{"compound": "rock salt AlN", "measured": "AlN (P63mc): volume = 10.43 Å³/atom (diffraction)", "method": "PBEsol", "average volume per atom [Å³ per atom]": 8}
{"compound": "AsSe", "space_group": "#12", "system": "on the lattice of AuSe", "measured": "unstrained AsSe (amorphous): optical gap = 1.55 eV (298 K, photon energy where absorption coefficient is about 8 cm-1, optical transmission)", "method": "vdW-DF3-opt2", "theoretical VBM–CBM gap [eV]": 0.0}
{"compound": "Ti2N2O", "space_group": "#139", "method": "PBEsol", "remark": "doubtful", "electron band mass [m₀]": 0.23}
{"compound": "Ag2PbS3", "space_group": "#36", "method": "PBEsol", "density ρ [g/cc]": 5.851, "mean distance to the closest neighbouring atom [Å]": 2.485, "a-axis lattice constant [Å]": 12.37, "unit cell dimension b [Å]": 7.079, "lattice constant c [Å]": 6.730, "average distance from the Pb site to its 4 nearest neighbors [Å]": 2.573}
{"compound": "Hf2V3Co", "space_group": "#166", "method": "revTPSS", "D(E) averaged from about 0.2 eV below to about 0.2 eV above E_F [states/eV per atom]": 0.786}
{"compound": "AgCuNi2O4", "space_group": "#187", "method": "r²SCAN", "remark": "without LO-TO splitting", "highest phonon wavenumber at q = 0 (without LO–TO splitting) [cm-1]": 680}
{"compound": "RuAsTe", "space_group": "#14", "method": "PET-MAD-S 1.6 (machine-learned potential)", "remark": "without LO-TO splitting", "highest phonon wavenumber at q = 0 (without LO–TO splitting) [cm-1]": 259}
{"compound": "BeZnS2", "space_group": "#115", "method": "PBEsol", "long-wavelength index of refraction (isotropic average)": 2.398, "linear birefringence (e-ray index minus o-ray index)": 0.026}
{"compound": "Cu4Zr2Se3S3", "space_group": "Cm", "method": "r²SCAN", "average volume per atom [Å³ per atom]": 20}
{"compound": "Ga2AlPSb2", "space_group": "P3m1", "method": "PET-OMat-S (machine-learned potential)", "remark": "without LO-TO splitting", "highest phonon wavenumber at q = 0 (without LO–TO splitting) [cm-1]": 332}
{"compound": "Kr", "space_group": "P63/mmc", "measured": "Kr (solid, Fm-3m): band gap = 11.7 eV (20 K, optical absorption)", "method": "HSE06+D3", "theoretical lowest direct band-gap energy E_dir [eV]": 8.645}
{"compound": "BSi2P", "space_group": "#122", "system": "at 8 GPa", "method": "PBEsol", "min. optical phonon freq. at Γ (imag. as negative) [cm-1]": 182.6, "Tr(κ_L)/3 at 300 K [W/m-K]": 156.9, "lattice thermal conductivity perpendicular to the c axis at 300 K [W/m-K]": 157.8, "c-axis phonon thermal conductivity κ_ph at T = 300 K [W/m-K]": 155.0, "mean κ_lat of the monoisotopic crystal at T = 300 K [W/m-K]": 170.0}
{"compound": "In4AlSb3As2", "space_group": "#44", "system": "on the lattice of Ga4AlSb3As2", "method": "PBEsol", "remark": "without LO-TO splitting", "highest phonon wavenumber at q = 0 (without LO–TO splitting) [cm-1]": 384}
{"compound": "SrCdBiF", "space_group": "#129", "system": "-1% uniaxial strain along [110]", "method": "r²SCAN", "average volume per atom [Å³ per atom]": 25}
{"compound": "InPS2Se2", "space_group": "#1", "method": "r²SCAN", "static ε_r": 9}
{"compound": "Rb4AuICl2", "space_group": "#10", "method": "PBEsol", "VRH shear modulus G [GPa]": 6.56, "Hill Young's modulus E_H [GPa]": 16.93, "Poisson's ratio ν_H in the Hill approximation": 0.290, "longitudinal acoustic velocity (polycrystalline average) [km s⁻¹]": 2.397, "polycrystalline transverse sound velocity [km s⁻¹]": 1.304, "Debye temperature (elastic) [K]": 127.0}
{"compound": "MgTi2C", "space_group": "P63/mmc", "method": "r²SCAN", "a-axis lattice constant [Å]": 3.092, "lattice constant c [Å]": 14.94, "density ρ [g/cc]": 3.546, "mean distance to the closest neighbouring atom [Å]": 2.355}
{"compound": "Mg2CdZnSe2S2", "space_group": "#38", "method": "r²SCAN", "hole conductivity effective mass (directional harmonic mean) [m₀]": 0.491, "Γ-point frequency of the computational cell's topmost phonon branch [cm-1]": 349.7, "excess enthalpy over a mechanical mixture of Amm2 Mg2CdZnSe4 and Amm2 Mg2CdZnS4 [meV per atom]": 8.010}
{"compound": "ordered HgS0.8Te0.2", "space_group": "#119", "method": "r²SCAN", "average volume per atom [Å³ per atom]": 28}
{"compound": "Hf4Pt4Zn3Hg", "space_group": "#2", "method": "MACE-MPA-0 (machine-learned potential)", "B_0 [GPa]": 167}
{"compound": "InAl4P5", "space_group": "I-4m2", "method": "PBEsol", "min. optical phonon freq. at Γ (imag. as negative) [cm-1]": 68.58, "mean clamped-ion dielectric constant": 8.758, "long-wavelength index of refraction (isotropic average)": 2.959}
{"compound": "PtNi5", "space_group": "P-6m2", "method": "LDA", "magnetization M [Bohr magnetons per atom]": 0.6}
{"compound": "ScGaN2", "space_group": "Cm", "system": "+1% uniaxial strain along [010]", "method": "PET-OMAD-S (machine-learned potential)", "strain energy [meV per atom]": 0.686, "uniaxial stress (tension positive) [GPa]": 1.770}
{"compound": "CsLiCdS2", "space_group": "#156", "method": "WC", "hole conductivity effective mass (directional harmonic mean) [m₀]": 0.669}
{"compound": "Y2HfIn3", "space_group": "P4/mmm", "system": "on the lattice of Sc2HfIn3", "method": "WC", "D(E) averaged from about 0.2 eV below to about 0.2 eV above E_F [states/eV per atom]": 0.812}
{"compound": "NaLi2Lu3S6", "space_group": "#12", "method": "r²SCAN", "density ρ [g/cc]": 5.165, "mean distance to the closest neighbouring atom [Å]": 2.683, "a-axis lattice constant [Å]": 6.661, "unit cell dimension b [Å]": 11.54, "lattice constant c [Å]": 6.688, "conventional-cell β [°]": 109.4}
{"compound": "MgYZr2C", "space_group": "P4/mmm", "method": "PBEsol", "B_0 [GPa]": 104}
{"compound": "CsRb2GaF6", "space_group": "#2", "method": "r²SCAN", "VRH shear modulus G [GPa]": 7.18, "Hill Young's modulus E_H [GPa]": 20.08, "Γ-point frequency of the computational cell's topmost phonon branch [cm-1]": 518.5, "excess enthalpy over a mechanical mixture of P-1 Rb3GaF6 and P-1 Cs3GaF6 [meV per atom]": 21.68, "Poisson's ratio ν_H in the Hill approximation": 0.399, "longitudinal acoustic velocity (polycrystalline average) [km s⁻¹]": 3.204}
{"compound": "SrN", "space_group": "#12", "method": "SOGGA", "average volume per atom [Å³ per atom]": 21}
{"compound": "LuSi2NbO8", "space_group": "#119", "method": "r²SCAN", "density ρ [g/cc]": 5.770, "mean distance to the closest neighbouring atom [Å]": 1.710, "a-axis lattice constant [Å]": 6.624, "lattice constant c [Å]": 5.930, "average distance from the Lu site to its 8 nearest neighbors [Å]": 2.256}
{"compound": "CuGaW2O6", "space_group": "#146", "system": "-0.8% biaxial strain in the (0001) plane", "method": "AM05", "D(E) averaged from about 0.2 eV below to about 0.2 eV above E_F [states/eV per atom]": 0.499}
{"compound": "3R-NbSe2", "space_group": "#160", "system": "-1.5% uniaxial strain along [11-20]", "method": "HSE06+D3(BJ)", "D(E) averaged from about 0.2 eV below to about 0.2 eV above E_F [states/eV per atom]": 0.667, "mean Fermi velocity ⟨v_F⟩ [10⁵ m/s]": 3.374, "strain energy [meV per atom]": 2.345, "uniaxial stress (tension positive) [GPa]": -2.585}